First-principles data

[r2SCAN+rVV10] Ni2SeS [P-6m2, #187]: density of states within about 0.2 eV of the Fermi level = 0.640 states/eV per atom, mean Fermi velocity = 3.692 10⁵ m/s
[PBE] VWC [Pmn21], +0.8% uniaxial strain along [100]: density of states within about 0.2 eV of the Fermi level = 0.536 states/eV per atom, energy relative to the unstrained cell = 0.784 meV/atom, uniaxial stress, positive in tension = 2.995 GPa
[PBEsol] Ti5Al2C3 MAX phase, uniaxial [1-100] strain of +2%: density of states within about 0.2 eV of the Fermi level = 0.311 states/eV per atom, energy relative to the unstrained cell = 4.948 meV/atom, uniaxial stress, positive in tension = 6.194 GPa
[WC] La2FeCoSi2 [P-4m2, #115], (001) biaxial strain, ε = -2.25% (remark: doubtful: the average over energy may be far from the value at the Fermi level itself, and can even change the other way): density of states within about 0.2 eV of the Fermi level = 0.504 states/eV per atom
[r2SCAN] rock-salt HgS [Fm-3m]: density of states within about 0.2 eV of the Fermi level = 0.403 states/eV per atom, mean Fermi velocity = 5.171 10⁵ m/s
[PBE] NbRu2Al [P4/mmm, #123], under +4.5% shear between [110] and [001]: density of states within about 0.2 eV of the Fermi level = 0.315 states/eV per atom, mean Fermi velocity = 4.400 10⁵ m/s
[optB88-vdW] AgZn3 [P-6m2, #187] (remark: doubtful): density of states within about 0.2 eV of the Fermi level = 0.219 states/eV per atom, mean Fermi velocity = 12.12 10⁵ m/s
[PBEsol] IrCuAl2 [Cmme, #67], (010) biaxial strain, ε = -1.2%: density of states within about 0.2 eV of the Fermi level = 0.073 states/eV per atom, energy relative to the unstrained cell = 4.966 meV/atom, mean in-plane stress, positive in tension = -5.023 GPa
[r2SCAN] alpha-Sn [Fd-3m, #227] (remark: doubtful): density of states within about 0.2 eV of the Fermi level = 0.029 states/eV per atom
[PBE] VSiC2 [P3m1, #156]: density of states within about 0.2 eV of the Fermi level = 0.437 states/eV per atom
[PBE] PdCo2Si6 [P-3m1, #164], (10-10) biaxial strain, ε = -3%: density of states within about 0.2 eV of the Fermi level = 0.267 states/eV per atom
[PBE] WMoSiN [R3m, #160], 1.5 GPa: density of states within about 0.2 eV of the Fermi level = 0.592 states/eV per atom, mean Fermi velocity = 3.919 10⁵ m/s
[rSCAN] GaAl [Pm-3m, #221]: density of states within about 0.2 eV of the Fermi level = 0.379 states/eV per atom, mean Fermi velocity = 17.32 10⁵ m/s
[LDA] AlBAs2 [P-3m1, #164]: density of states within about 0.2 eV of the Fermi level = 0.341 states/eV per atom
[LDA] AgPbN [P6_3mc, #186] (remark: doubtful): density of states within about 0.2 eV of the Fermi level = 0.126 states/eV per atom
[PBEsol] NbV2MoS6 [R3, #146]: density of states within about 0.2 eV of the Fermi level = 0.670 states/eV per atom, spin polarisation near the Fermi level = 17.46 %, largest spin moment on one atom = 0.433 μB
[LAK] Fe2CoPtNi4 [Pmmm, #47], under +1.5% shear between [100] and [010]: density of states within about 0.2 eV of the Fermi level = 0.325 states/eV per atom, spin polarisation near the Fermi level = -25.05 %, largest spin moment on one atom = 3.212 μB
[PBEsol] VMnAs [P4/nmm, #129], +2.25% biaxial strain parallel to (100), zero out-of-plane strain: density of states within about 0.2 eV of the Fermi level = 1.050 states/eV per atom, spin polarisation near the Fermi level = 0.92 %, largest spin moment on one atom = 2.756 μB, energy relative to the unstrained cell = 8.605 meV/atom, mean in-plane stress, positive in tension = 4.791 GPa
[rSCAN] BaSrNbTiO6 [P4mm, #99]: density of states within about 0.2 eV of the Fermi level = 0.201 states/eV per atom
[LDA] NbMoN2 [P4/mmm, #123]: density of states within about 0.2 eV of the Fermi level = 0.622 states/eV per atom, mean Fermi velocity = 5.422 10⁵ m/s
[PBEsol] TaTi4C5 [R-3m], +1.5% uniaxial strain along [0001]: density of states within about 0.2 eV of the Fermi level = 0.231 states/eV per atom, energy relative to the unstrained cell = 3.171 meV/atom, uniaxial stress, positive in tension = 6.817 GPa
[r2SCAN+D3(BJ)-ATM] alpha-Ti: density of states within about 0.2 eV of the Fermi level = 0.889 states/eV per atom, mean Fermi velocity = 3.187 10⁵ m/s, energy relative to the bcc structure = -135.0 meV/atom
[PBEsol] NdMn2Si2 [I4/mmm, #139]: density of states within about 0.2 eV of the Fermi level = 1.563 states/eV per atom, spin polarisation near the Fermi level = 56.22 %, largest spin moment on one atom = 2.855 μB; vs experiment: ordered moment = 2.83 μB (for Nd, 1.6 K, neutron diffraction)
[WC] TiNbRu4Al2 [P4/mmm], -2% biaxial strain in the (001) plane: density of states within about 0.2 eV of the Fermi level = 0.580 states/eV per atom